Computed values

crystal & symmetry & case & method & remark & result & experiment \\
\hline
Ti$_{2}$Al$_{2}$C$_{3}$ & C2/m & in the unit cell of Hf$_{2}$Al$_{2}$C$_{3}$ & OFR2 & - & near-Fermi-level density of states (DOS, window half-width ≈ 0.2 eV) 0.492 states/eV per atom & - \\
GdNi$_{2}$Al$_{5}$ & Immm & - & PBEsol & - & near-Fermi-level density of states (DOS, window half-width ≈ 0.2 eV) 0.341 states/eV per atom; spin polarization P close to the Fermi level -7.42 %; maximum local spin moment 6.790 μ_B & - \\
ZrTi$_{2}$W & P4/mmm & - & WC & - & near-Fermi-level density of states (DOS, window half-width ≈ 0.2 eV) 1.554 states/eV per atom; average Fermi velocity 3.101 10⁵ m/s & - \\
La$_{3}$LuRu$_{4}$Sn$_{2}$ & Amm2 & - & PBEsol & - & near-Fermi-level density of states (DOS, window half-width ≈ 0.2 eV) 0.679 states/eV per atom & - \\
URhGa5 & P4/mmm & +1.6% uniaxial strain along [100] & r²SCAN & - & near-Fermi-level density of states (DOS, window half-width ≈ 0.2 eV) 0.475 states/eV per atom; strain energy 2.709 meV atom⁻¹; uniaxial stress (tension positive) 3.058 GPa & - \\
ordered Ta$_{0.5}$Nb$_{0.5}$W & Pmmm & +3% biaxial strain in (001), no Poisson relaxation & SG4 & - & near-Fermi-level density of states (DOS, window half-width ≈ 0.2 eV) 0.785 states/eV per atom; average Fermi velocity 6.062 10⁵ m/s; strain energy 47.10 meV atom⁻¹; direction-averaged in-plane stress σ$_{ip}$ (positive for tension) 14.62 GPa & - \\
Ag & Fm-3m & -1.5% biaxial strain in the (110) plane & HSE06 & - & near-Fermi-level density of states (DOS, window half-width ≈ 0.2 eV) 0.236 states/eV per atom; average Fermi velocity 16.15 10⁵ m/s; direction-averaged in-plane stress σ$_{ip}$ (positive for tension) -1.027 GPa & - \\
Mn$_{3}$Ga & P6$_{3}$/mmc & - & LDA & not the ground state & near-Fermi-level density of states (DOS, window half-width ≈ 0.2 eV) 1.458 states/eV per atom; spin polarization P close to the Fermi level 44.26 %; maximum local spin moment 0.762 μ_B; MCA energy (positive for easy-axis anisotropy) -0.165 meV atom⁻¹; magnetocrystalline anisotropy energy per unit volume (positive values favor an easy axis) -2.398 MJ/m³; orbital moment of the most magnetic element 0.006 μ_B & Mn3Ga (D0_22, I4/mmm): magnetic anisotropy constant = 1 MJ/m³ (298 K); Mn3Ga (I4/mmm): ordered moment = 2 μB (powder, for Mn, neutron diffraction) \\
Hf$_{2}$NbSe$_{2}$Te$_{4}$ & P3m1 & - & revTPSS & - & near-Fermi-level density of states (DOS, window half-width ≈ 0.2 eV) 0.402 states/eV per atom & - \\
WCu$_{2}$Co & R-3m & - & r²SCAN & - & near-Fermi-level density of states (DOS, window half-width ≈ 0.2 eV) 0.655 states/eV per atom; average Fermi velocity 4.560 10⁵ m/s; spin polarization P close to the Fermi level -17.17 %; maximum local spin moment 1.958 μ_B & - \\
Mg$_{2}$TaPt$_{4}$Si$_{3}$ & P-4m2 & - & PBEsol & doubtful & near-Fermi-level density of states (DOS, window half-width ≈ 0.2 eV) 0.326 states/eV per atom & - \\
YFeC$_{2}$ & P4/nmm & in the unit cell of LuFeC$_{2}$ & r²SCAN & - & near-Fermi-level density of states (DOS, window half-width ≈ 0.2 eV) 0.426 states/eV per atom; spin polarization P close to the Fermi level -23.78 %; maximum local spin moment 1.985 μ_B & - \\
L12 Pt$_{3}$In & - & under uniaxial strain of -0.8% in the [110] direction & OFR2 & - & near-Fermi-level density of states (DOS, window half-width ≈ 0.2 eV) 0.739 states/eV per atom; average Fermi velocity 4.045 10⁵ m/s; strain energy 0.677 meV atom⁻¹; uniaxial stress (tension positive) -1.781 GPa & - \\
Ag$_{7}$Ge & Fm-3m & in the unit cell of Pd$_{7}$Ge & PBEsol & - & near-Fermi-level density of states (DOS, window half-width ≈ 0.2 eV) 0.246 states/eV per atom & - \\
MgSc$_{2}$Ge$_{2}$ & P4/mbm & strained +2.25% in shear between [001] and [110] & LAK & - & near-Fermi-level density of states (DOS, window half-width ≈ 0.2 eV) 0.274 states/eV per atom & - \\
Pt$_{3}$Co$_{3}$Ni$_{4}$ & P3m1 & - & r²SCAN & - & near-Fermi-level density of states (DOS, window half-width ≈ 0.2 eV) 0.952 states/eV per atom; spin polarization P close to the Fermi level -66.84 %; maximum local spin moment 1.967 μ_B & - \\
TiMnCo$_{6}$ & P4/mmm & +1.5% biaxial strain in (001), no Poisson relaxation & v2-sregTM & - & near-Fermi-level density of states (DOS, window half-width ≈ 0.2 eV) 1.391 states/eV per atom; spin polarization P close to the Fermi level -4.77 %; maximum local spin moment 2.248 μ_B & - \\
CaCoAs$_{2}$ & P4/nmm & at 6 GPa & r²SCAN & - & near-Fermi-level density of states (DOS, window half-width ≈ 0.2 eV) 0.673 states/eV per atom & - \\
Ni$_{3}$Ag$_{2}$In & C2 & - & WC & - & near-Fermi-level density of states (DOS, window half-width ≈ 0.2 eV) 0.861 states/eV per atom & - \\
Sr2LaRuO6 & P4/mmm & - & MVS & doubtful & near-Fermi-level density of states (DOS, window half-width ≈ 0.2 eV) 0.235 states/eV per atom; spin polarization P close to the Fermi level -14.02 % & - \\
MoFeIrGe & F-43m & - & r²SCAN & not the ground state & near-Fermi-level density of states (DOS, window half-width ≈ 0.2 eV) 0.713 states/eV per atom; average Fermi velocity 2.629 10⁵ m/s; spin polarization P close to the Fermi level 64.46 %; shear modulus (VRH average) 82.87 GPa; isotropic Young's modulus in the Voigt–Reuss–Hill (VRH) scheme 222.6 GPa; second-order elastic constant C$_{11}$ 329.8 GPa & - \\
Zr$_{3}$Au$_{2}$ & I4/mmm & - & PBEsol & - & near-Fermi-level density of states (DOS, window half-width ≈ 0.2 eV) 0.960 states/eV per atom; shear modulus (VRH average) 54.10 GPa; isotropic Young's modulus in the Voigt–Reuss–Hill (VRH) scheme 141.9 GPa; second-order elastic constant C$_{11}$ 169.4 GPa; second-order elastic constant C$_{12}$ 109.9 GPa; second-order elastic constant C$_{13}$ 100.0 GPa & - \\
MnAl2Ge & Cmcm & +3% biaxial strain in the (010) plane, other dimensions held & r²SCAN & - & near-Fermi-level density of states (DOS, window half-width ≈ 0.2 eV) 0.222 states/eV per atom; spin polarization P close to the Fermi level 4.52 %; maximum local spin moment 1.063 μ_B & - \\
NiAgBr$_{6}$ & C2/m & in the unit cell of PdAgBr$_{6}$ & r2SCAN+D3(BJ) & - & near-Fermi-level density of states (DOS, window half-width ≈ 0.2 eV) 0.653 states/eV per atom & - \\